## Sn<sub>3</sub>Ge<sub>5</sub>SeTe<sub>7</sub> in P1, neutral tin vacancy (VSn) (site 1 of 3), 32-atom supercell
HSE results
calculated widest gap near the Fermi level: 0.365 eV
calculated gap between filled and empty levels: 0.000 eV

## Al<sub>6</sub>GaAs<sub>6</sub>Sb in R3m, neutral interstitial hydrogen (H<sub>i</sub>), 42-atom supercell
LDA results
calculated widest gap near the Fermi level: 0.259 eV
calculated gap between filled and empty levels: 0.000 eV

## beta-CuCNS in P6<sub>3</sub>mc, sodium-for-copper substitution (NaCu), substitution level 1/8
HLE17 results
calculated widest gap near the Fermi level: 3.106 eV
calculated gap between filled and empty levels: 3.106 eV
observed: undoped CuCNS (P63mc): band gap = 3.6 eV

## PtSn<sub>3</sub>S<sub>6</sub>Te<sub>2</sub> in Cm, gallium-for-tin substitution (GaSn) (next to 4 S and 2 Te), substitution level 1/12
HSE results
calculated widest gap near the Fermi level: 0.342 eV
calculated gap between filled and empty levels: 0.000 eV

## Al<sub>2</sub>GaSc<sub>2</sub>N<sub>5</sub> in R3m
r²SCAN-L results
calculated widest gap near the Fermi level: 1.330 eV
calculated gap between filled and empty levels: 1.330 eV

## 4H-zinc sulfide
HSE results
calculated widest gap near the Fermi level: 3.314 eV
calculated gap between filled and empty levels: 3.314 eV
observed: band gap = 3.85 eV (4H)

## SrSiO<sub>3</sub> (strontium metasilicate) in Pm-3m, iridium-for-silicon substitution (IrSi), 12.5% Ir-doped
TASK results
calculated widest gap near the Fermi level: 2.842 eV
calculated gap between filled and empty levels: 0.000 eV

## barium nickel oxide (BaNiO3) in P63mc, substitutional Au on the Ni site, 1 out of 6
r²SCAN0 results
remark: doubtful: the run may have ended in a false, metastable or unconverged electronic or spin state
calculated widest gap near the Fermi level: 1.917 eV
calculated gap between filled and empty levels: 0.000 eV

## tetragonal hafnium oxide
LDA results
calculated widest gap near the Fermi level: 4.534 eV
calculated gap between filled and empty levels: 4.534 eV
observed: HfO2 (phase not stated): band gap = 5.5 eV (bulk)

## AuScBaSe<sub>3</sub> in Cmcm, lead-for-barium substitution (PbBa), substitution level 1/6
DD-RSH-CAM+SOC results
calculated widest gap near the Fermi level: 1.306 eV
calculated gap between filled and empty levels: 1.306 eV

## CuSiO<sub>3</sub> (copper metasilicate) in Pmma
sX-LDA results
remark: not the ground state; doubtful
calculated widest gap near the Fermi level: 5.356 eV
observed: CuSiO3 (dehydrated dioptase, R-3): band gap = 3.52 eV (powder, 300 K, UV-VIS reflectance)

## Zn3Al2Sn3N8 in P-4
GGA-PBEsol results
calculated widest gap near the Fermi level: 0.600 eV
calculated gap between filled and empty levels: 0.600 eV